First-principles data

formula  symmetry  case  functional  result  measured
Hf6VSiC4  P-6m2  -  PBEsol  magnetization M 0.1 μB per atom  -
TiPd5  F-43m, no. 216  -  PET-OMat-S (machine-learned potential)  ΔEf -0.2 eV atom⁻¹  -
Zn6WO8  Fm-3m, no. 225  at 8 GPa  r2SCAN+rVV10  atomic volume 10 A^3/atom  -
B2 PdCu  -  at 6 GPa  MACE-MPA-0 (machine-learned potential)  atomic volume 13 A^3/atom  PdCu (Pm-3m) at ambient pressure: volume = 13.34 Å³/atom (diffraction)
CaTiO2Te  P4/mmm  -  MACE-MPA-0 (machine-learned potential)  modulus of rigidity (Hill average) 29.13 GPa; VRH Young's modulus 77.72 GPa; single-crystal elastic constant C11 211.5 GPa; single-crystal elastic constant C12 115.3 GPa; single-crystal elastic constant C13 8.27 GPa; single-crystal elastic constant C33 105.5 GPa  -
AlB3N4  C2/m  -  rev-vdW-DF2  atomic volume 10 A^3/atom  -
lanthanum scandate  P3m1, no. 156  -  PBE  calculated minimum vertical band gap 3.696 eV  LaScO3 (Pnma): band gap = 6.0 eV (onset of optical conductivity)
SrAl6HfO12  C2, no. 5  -  PBE  effective mass of electrons 0.62 m₀  -
AgBi2S3Br  P2_1/m, no. 11  -  LDA  calculated minimum vertical band gap 1.088 eV  -
MnSe  F-43m  spins ferromagnetic  AM05  magnetization M 2.3 μB per atom  -
Ag2CoAlF7 weberite  -  -  PBE+U  atomic volume 13 A^3/atom  -
Al4PBi2Sb  P3m1  -  PBE  atomic volume 29 A^3/atom  -